formula; space group; case; experiment; method; remark; cell volume per atom [Å3/atom]
dimolybdenum nitride; R-3m, No. 166; -; Mo2N (I41/amd): volume 11.76 Å³/atom (diffraction); PBE; -; 12.2
PdReSe4; P3m1, No. 156; at 0.5 GPa; -; rev-vdW-DF2; -; 20.8
Co3Fe; Pm-3m, No. 221; -; -; CHGNet 0.3.0 (machine-learned potential); -; 11.0
rock-salt lithium bromide; Fm-3m, No. 225; at 10 GPa; LiBr (Fm-3m) at ambient pressure: volume 20.81 Å³/atom (diffraction); RPBE; -; 17.1
HfNb7C2N6; Pmm2, No. 25; (100) in-plane biaxial strain of -3.6%; -; PET-OMat-S (machine-learned potential); -; 10.6
RuFeTe2Se2; P2/m, No. 10; (100) in-plane biaxial strain of +1.5%; -; PBE; doubtful; 20.6
ScIn2GaO6; R3, No. 146; (0001) in-plane biaxial strain of -2.4%; -; LDA; -; 11.2
NbReGe2Si2; Cm, No. 8; (001) in-plane biaxial strain of +0.5%; -; MACE-MPA-0 (machine-learned potential); -; 14.6